DFT results

SevenNet-0 (machine-learned potential) gives SrAuP (P2_13, #198) a volume of 25 Å³ per atom.

DFT-PBEsol gives SrAlO3 (Pm-3m, #221) a volume of 11 Å³ per atom.

DFT-PBEsol gives Lu5ScIrO12 (P1, #1) a volume of 12 Å³ per atom.

rVV10 predicts that Nb3SBr7 (P3m1, #156) has a volume of 26 Å³ per atom.

PET-MAD-S 1.6 (machine-learned potential) gives Ag4Zn3 (I4/mmm, #139) a volume of 16 Å³ per atom.

MACE-MPA-0 (machine-learned potential) predicts that VMoO5 (Cm) has a volume of 13 Å³ per atom. As measured, VMoO5 (P4/n) has a volume of 13.30 Å³/atom (diffraction).

DFT-r2SCAN predicts that Zr4CoNi3Si4 (Pm, #6) has a volume of 15 Å³ per atom.

SevenNet-l3i5 (machine-learned potential) predicts that Ga4Al2N3As2P (R3) has a volume of 16 Å³ per atom.